* MnS (manganese sulfide) (No. 166): PBEsol volume 15.9 Å³/atom; vs observed: MnS (F-43m): volume = 21.95 Å³/atom (diffraction)
* C18Br2F10N2S2 (No. 14), under an applied pressure of 4 GPa: rev-vdW-DF2 calculated smallest direct gap 1.918 eV
* KCd2Zn2As3 (No. 166): MACE-MPA-0 (machine-learned potential) elastic constant C44 8.83 GPa, Poisson's ratio (Hill average) 0.306, longitudinal speed of sound in a polycrystal 3.348 km/s, transverse speed of sound in a polycrystal 1.768 km/s, elastic Debye temperature 199.9 K
* ordered In0.4Al0.6As0.2P0.8 (No. 160), -1.6% equibiaxial strain in (0001): HSE06 strain normal to the (0001) plane 0.876 %